[PET-OMat-S (machine-learned potential)] ordered Hf₀.₂₅Zr₀.₇₅N in Pm-3m: compression modulus = 243 GPa
[PBE] ordered Cd₀.₆Zn₀.₄S in Cm, (010) face, 8.1 Å thick film: electron affinity (EA) = 4.2 eV
[LDA] ordered Si₃.₅Ge₁.₅C₂ in R3m, P dopant on a C site (site 4 of 4), 25% P doping: mean density of states in a window of roughly ±0.4 eV centred on E_F = 0.241 states/eV per atom
[PBEsol] ordered Ge₁.₅Si₁.₅C in R3m, neutral Ge vacancy (next to 1 C), simulation box of 32 atoms: max. displacement of host atoms = 0.559 Å
[HSE06] In2GaAlN4 in P21, Fe substituting for Ga, 1 in 4: calculated largest gap near E_F = 1.917 eV, calculated energy of the lowest unoccupied state relative to the highest occupied state = 1.917 eV, net spin magnetic moment per cell = 5 Bohr magnetons, largest single-site spin moment (m_max) = 3.727 Bohr magnetons
[PBEsol] nickel monosilicide, (001)-oriented film, around 8 angstroms thick, outermost silicon swapped out for germanium: mean density of states in a window of roughly ±0.2 eV centred on E_F = 0.377 states/eV per atom
[PBEsol] L11 PtAg in R-3m, (10-10) face, 4.9 Å thick film (remark: doubtful): mean density of states in a window of roughly ±0.2 eV centred on E_F = 0.739 states/eV per atom
[LAK] ordered Hf₀.₂₅Ti₀.₇₅O₂ in Cmmm, N dopant on an O site (site 2 of 3), 12.5% N doping: net spin magnetic moment per cell = 1 Bohr magnetons, largest single-site spin moment (m_max) = 0.558 Bohr magnetons
[r2SCAN] MoAl₅ in R-3c, neutral Mo-on-Al antisite defect (next to 10 Al and 2 Mo), simulation box of 48 atoms: mean density of states in a window of roughly ±0.4 eV centred on E_F = 0.277 states/eV per atom
[RPBE+D3] Li₄Mg₂AuGa in R3m, (11-20) face, 6.9 Å thick film (remark: doubtful): mean density of states in a window of roughly ±0.2 eV centred on E_F = 0.494 states/eV per atom
[r2SCAN] Zr₃Al in Pm-3m: mean density of states in a window of roughly ±0.2 eV centred on E_F = 0.686 states/eV per atom, average Fermi velocity = 3.223 10⁵ m/s
[revPBE] KFe₂As₂ in I4/mmm, (101) face, 7.1 Å thick film: calculated bandgap = 0.0 eV; vs measured: bulk KFe2As2 (I4/mmm): band gap 0 eV (a metal, no gap)
[PBE] zirconium sulfocarbide MAX phase, (11-20) face, 6.8 Å thick film: E_surf = 2.2 J m-2
[LAK] AlInGa4Se6, sheet (remark: doubtful): electron affinity (EA) = 3.6 eV
[PBE] MnSe, (001) film, about 10 Å thick: net spin moment = 2.0 μ_B/atom
[RPBE] hafnium(IV) oxide, (001)-oriented film, around 8 angstroms thick, outermost hafnium swapped out for tungsten: electron affinity (EA) = 3.3 eV
[PET-MAD-S 1.6 (machine-learned potential)] Si₄Ge₃C in P-43m, neutral Ge vacancy, 32-atom supercell, referenced to the pure elements: ΔE_f = 2.5 eV
[PBEsol] Al₂NP in P3m1, Hg dopant on an Al site (3-fold site), substitution level 1/18 (remark: doubtful: it includes the strain energy of another functional's geometry): energy of substitution = 1.8 eV
[LDA] 4H-germanium in P6₃/mmc, (0001) face, 13.1-Å-thick slab passivated with hydrogen (remark: doubtful: the gap is so narrow that the bands may be crossed or inverted): calculated bandgap = 0.1 eV
[PBEsol] L10 NiCu, (110) face, 7.0 Å thick film: mean NN distance = 2.426 Å, height difference between the highest and lowest nuclei in the film = 5.242 Å, shortest interatomic distance = 2.403 Å
[LDA] HfMoCN in P3m1: compression modulus = 319 GPa
[LDA] skippenite (Bi2Se2Te) in R-3m (remark: doubtful: it includes the strain energy of another functional's geometry): formation energy from the elements = -0.3 eV per atom; vs measured: formation enthalpy -128 kJ/mol
[HSE06@PBE] Li2TaNbO6 in R-3, (11-20) surface, 7.8 Å film: calculated bandgap = 4.6 eV
[r2SCAN] hexagonal copper(II) sulphide, Sb dopant on a Cu site (3-fold site), 5.56% Sb doping (remark: doubtful: the cell's symmetry or starting geometry may have kept it from a lower structure): a = 3.852 Å, length of lattice vector c = 16.21 Å, average bond length at the dopant site (3 nearest neighbors) = 2.528 Å, relative change in volume per atom = 3.351 %
[TPSS] ordered Sn₀.₁₂₅Ge₀.₆₂₅Si₀.₂₅ in R3m, neutral Ge vacancy (site 4 of 5), simulation box of 32 atoms: mean density of states in a window of roughly ±0.4 eV centred on E_F = 0.188 states/eV per atom
[GFN1-xTB (tight binding)] ordered Sn₀.₂₅Si₀.₇₅ in P1 (remark: doubtful: it relaxed to a cell whose proportions differ from the given one's by over 8%): cell volume per atom = 19 A^3/atom
[PBEsol] YAl₇N₈ in Cmmm, C dopant on a N site (site 2 of 3), 12.5% C doping (remark: doubtful): net spin magnetic moment per cell = 0.308 Bohr magnetons, largest single-site spin moment (m_max) = 0.079 Bohr magnetons
[RPBE] Sr₂Cu₃O₅ in Immm: calculated bandgap = 0.0 eV
[PBEsol+D3(BJ)] α-lithium aluminium oxide, (11-20) face, 5.7 Å thick film: electron affinity (EA) = 2.5 eV
[PBEsol] MgZn₅O₆ in P31m: a = 5.616 Å, length of lattice vector c = 5.209 Å, ρ = 5.219 g/cm³, mean NN distance = 1.972 Å, avg. distance from Zn to its 4 NNs = 1.976 Å
[PBEsol] minrecordite (CaZnC₂O₆), B dopant on a C site, substitution level 1/8: net spin magnetic moment per cell = 1 Bohr magnetons, largest single-site spin moment (m_max) = 0.126 Bohr magnetons
[r2SCAN] Zr2SiGe in P21/m, (010) surface, 7.7 Å film: workfunction = 3.5 eV